First-principles data

Experimentally, SnNi3 (Pm-3m) has a = 3.735 Å (diffraction). Within r²SCAN, L12 SnNi3 (Pm-3m, No. 221) is found to have a lattice parameter a of 3.692 angstrom, a crystallographic density D_x of 9.725 g/cm³, a mean NN distance of 2.611 angstrom and an average distance d_avg from Sn to the 12 nearest atoms of 2.611 angstrom.
Within EAM (force field), NiPt2Ag5 (Cmmm, No. 65) is found to have a S-wave velocity of the polycrystalline material of 1.824 km s⁻¹ and a Debye characteristic temperature from elastic data of 245.7 K.
Within r²SCAN, ZrTi3O8 (Cm) is found to have a volume per atom of 12.7 Å³/atom.
Within PET-MAD-S 1.6 (machine-learned potential), a neutral H interstitial in In3Ga3PSb5 (Cm) (36-atom cell, from the pure elements) is found to have a formation energy of 0.96 eV.
In substituting for Ti in Ti2SnO6 (P-31m) (1 in 6) was studied in GGA-PBEsol (remark: doubtful: the k-mesh, or the interpolation on it, may be too coarse), where its net spin magnetisation per cell equals 0.927 μB and its largest on-site spin moment equals 0.072 μB.
A neutral Pt vacancy defect in BaPtN (P4_2/mmc, No. 131) (simulation box of 24 atoms) was studied in GGA-PBEsol, where its density of electronic states g(E) within roughly 0.4 eV on either side of the Fermi level equals 0.436 states/eV per atom.
a (010)-oriented Cs2PdSb2 surface (Cmcm, No. 63) (22.6 Å slab) was studied in LAK, where its theoretical minimum direct energy gap equals 1.261 eV.
a (10-11)-oriented KSnF3 surface (R-3, No. 148) (10.7 Å slab) was studied in HSE, where its theoretical electronic band gap equals 4.76 eV.
AuGa5Te8 (C2) was studied in r²SCAN, where its lattice parameter a equals 8.549 angstrom, its unit-cell parameter b equals 11.95 angstrom and its unit cell dimension c equals 8.563 angstrom.
Sr2Pt2InSn3 (P1, No. 1) was studied in r²SCAN, where its density of electronic states g(E) within roughly 0.4 eV on either side of the Fermi level equals 0.337 states/eV per atom.
The (100) surface of LuPtAl (Pnma) (10.0 Å film) was studied in GGA-PBEsol, where its surface energy equals 1.61 J/m².
Y4AgSeS2 (P2/m, No. 10) was studied in r²SCAN, where its lattice parameter a equals 6.958 angstrom, its unit-cell parameter b equals 3.964 angstrom and its unit cell dimension c equals 7.050 angstrom.
Hf on the Yb site (9-fold site) in Yb5Ag3 (Fmmm, No. 69) (1 of 20 replaced) was studied in HSE (remark: doubtful), where its density of electronic states g(E) within roughly 0.4 eV on either side of the Fermi level equals 0.558 states/eV per atom.
Within r2SCAN+rVV10, a (110)-oriented CoNiCu3Al5 surface (P4mm, No. 99) (4.1 Å slab) is found to have a magnetic moment of 0.12 μB/atom.
Within r²SCAN, Sc2GeO5 (I41/amd) is found to have a formation energy from the elements of -3.09 eV per atom.
Within r²SCAN, Hf6Ga2N (P-3m1, No. 164) is found to have a R(589 nm) of 49.76 %, a refractive index at 589 nm of 3.052, an extinction coefficient κ (λ = 589 nm) of 2.807, a refractive index at 193 nm of 1.771 and an extinction coefficient κ (λ = 193 nm) of 2.182.